| Crystal | Space group | Case | measured | Method | Remark | Result |
|---|---|---|---|---|---|---|
| hexagonal KCdCO3F | #187 | - | - | PBEsol+D3(BJ) | - | mean electronic dielectric constant ε∞ 2.845; mean long-wavelength refractive index 1.687 |
| trigonal PtSeTe | #156 | ordered, space group P3m1, 100% unlike pairs | - | PBE+D3(BJ) | - | electronic DOS in a window of about ±0.4 eV centered on the Fermi energy 0.316 states/eV per atom; total energy with respect to the P-3m1 configuration with 50% unlike-atom pairs -11.98 meV/atom |
| hexagonal Pd2Ge | #194 | 10 GPa | - | WC | - | electronic DOS in a window of about ±0.2 eV centered on the Fermi energy 0.464 states/eV per atom |
| Cu2InAlO4 | P2/m | - | - | mBJ | doubtful | harmonic average of the effective mass of holes over crystal directions 1.367 m₀ |
| orthorhombic GeTi2O6 | #21 | lattice fixed to that of GeHf2O6 | - | PBE+U | - | average electron effective mass 1.43 m₀ |
| NbMoTe4 | - | isolated sheet | - | DFT-PBE | - | formation enthalpy -0.34 eV per atom |
| monoclinic Zr2TiGeO8 | #8 | under biaxial strain of +3% in the (100) plane | - | DFT-PBEsol | doubtful | harmonic average of the effective mass of holes over crystal directions 5.558 m₀ |
| tetragonal LaTiAl2O6 | #121 | - | - | MACE-MPA-0 (machine-learned potential) | without LO-TO splitting | highest phonon wavenumber at q = 0 (without LO–TO splitting) 766 1/cm |
| CsAgO | I4/mmm | at 4 GPa | CsAgO (I4/mmm) at ambient pressure: volume 26.96 Å³/atom (diffraction) | DFT-PBEsol | - | volume per atom 22.9 Å³/atom |
| orthorhombic FeCo3 | #65 | - | - | MACE-MPA-0 (machine-learned potential) | - | volume per atom 11.2 Å³/atom |
| tetragonal In5NAs4 | #119 | - | - | PET-OMat-S (machine-learned potential) | without LO-TO splitting | highest phonon wavenumber at q = 0 (without LO–TO splitting) 356 1/cm |
| W4MoC5 | Cm | -3% uniaxial strain along [010] | - | MACE-MPA-0 (machine-learned potential) | - | strain energy 19.29 meV/atom; tension-positive uniaxial stress -20.50 GPa |